Computed values

| compound | symmetry | system | functional | remark | result | observed |
|---|---|---|---|---|---|---|
| MgSc2HfTe6 | Fdd2 | - | r²SCAN+rVV10 | - | formation enthalpy -1.18 eV/atom | - |
| NaYMnWO6 | P21 | - | HSE06 | - | magnetization M 0.00 Bohr magnetons per atom | - |
| CoRuPd | R-3m | - | r2SCAN | - | crystallographic density D_x 11.21 g/cc; E_compound − E_competing phases 193 meV per atom; cohesive energy 4.86 eV/atom; density of states at the Fermi level 1.11 per eV per atom | - |
| Y3Ta7O22 | P321 | - | HSE06 | without LO-TO splitting | maximum zone-center phonon frequency (no LO-TO splitting) 912 cm⁻¹ | - |
| (1 0 0) LuIr4B4 surface | I41/acd | - | RPBE | - | RPBE adsorption energy of C 2.36 eV | - |
| alpha-Sr2V2O7 | P-1 | - | r²SCAN+U, scaled to measurement | - | r2SCAN+U-derived photon energy of Mn(II) emission 1.74 eV | - |
| Ba3PtZrS6 | Cc | K on Ba's site | the study of a defect (r²SCAN, against HSE06's band edges, with one trapped carrier's self-interaction removed) | - | defect formation energy E_f (E_F at midgap, most favorable chemical potentials) 0.18 eV | - |
| YNi4Sn | F-43m | - | r2SCAN | - | incompressibility 149 GPa | - |
| (01-11) Fe2Co surface | P-3m1 | - | r2SCAN | - | surface energy σ 2.89 J m-2 | - |
| NaLi8Sb3 | P-3m1 | - | optB86b-vdW | - | magnetization M 0.00 Bohr magnetons per atom | - |
| Ag13Cu4Te3I15 | Pmm2 | - | r²SCAN+rVV10 | - | elastic shear modulus 6 GPa; tensile modulus 16 GPa | - |
| BaTa2MoO6 | P-62m | (11-23) surface | r2SCAN | may be polar | surface energy σ 1.53 J m-2 | - |
| Nb3F7 | Cmce | - | r²SCAN+rVV10 | - | formation enthalpy -2.96 eV/atom | - |
| CdIn2SiP4 | I-4 | - | HSE06 | - | magnetization M 0.00 Bohr magnetons per atom | - |
| Mg4SnTaN6 | C2 | - | r2SCAN | - | volume per atom 10.7 Å3/atom | - |
| Nb4CrSb4 | I4/m | - | r2SCAN | - | formation enthalpy -0.20 eV/atom | - |
| polytetrafluoroethylene (CF2) | Pnma | - | HSE06 | - | computed direct gap E_g^dir 6.93 eV | - |
| ZnFeSi2N4 | P21 | - | r2SCAN | - | largest local moment 3.12 μB; spontaneous magnetization 0.00 T; magnetic energy difference ΔE = E_other − E_FM (lowest-energy other order) -90 meV per magnetic atom | - |
| (1 0 0) Nb4SiSeS3 surface | I4/mcm | - | r2SCAN | - | surface energy σ 0.01 J m-2 | - |
| AlZr4S8 | R-3m | - | r2SCAN | - | formation enthalpy -1.64 eV/atom | - |
| (0001) CaIn2As2 surface | P63/mmc | - | r²SCAN+rVV10 | - | surface energy σ 1.03 J m-2 | - |
| Cs5AsSe4 | P21 | - | HSE06+D3 | - | computed direct gap E_g^dir 2.54 eV; computed band gap with SOC 2.31 eV; crystallographic density D_x 4.57 g/cc; E_compound − E_competing phases 46 meV per atom | - |
| Li3Y7Ge2S8 | P1 | (010) surface | r2SCAN | - | surface energy σ 0.69 J m-2 | - |
| FrLi2Al6Sb3Te6 | P-4m2 | - | G0W0 from r²SCAN | - | computed fundamental band gap from G₀W₀ 2.31 eV | - |
| MnRhTe4 | P2/m | - | r2SCAN | - | crystallographic density D_x 7.26 g/cc; E_compound − E_competing phases 69 meV per atom; cohesive energy 3.33 eV/atom; density of states at the Fermi level 0.59 per eV per atom | - |
| Zr2Se | Pnnm | - | r2SCAN | - | incompressibility 125 GPa | - |
| (0001) La4Pt6O19 surface | P-3m1 | - | r2SCAN | - | valence band maximum below the vacuum level 5.96 eV | - |
| Ti4GaC2 | R-3m | - | r2SCAN | - | computed E_gap 0.00 eV | - |
| BaFe2Se3 | Pm | - | HSE06 | - | computed direct gap E_g^dir 1.98 eV | BaFe2Se3 (Pnma): band gap = 0.25 eV (single crystal, 300 K, optical conductivity onset from reflectivity) |
| TcSn16Ge8Si7 | P-4 | - | r2SCAN | - | crystallographic density D_x 5.13 g/cc; E_compound − E_competing phases 224 meV per atom; cohesive energy 3.64 eV/atom | - |
| TiTa2Sb | P4/nmm | - | r2SCAN | - | formation enthalpy -0.16 eV/atom | - |
| Ni6Ge2Si | P-62m | - | r2SCAN | - | incompressibility 187 GPa | - |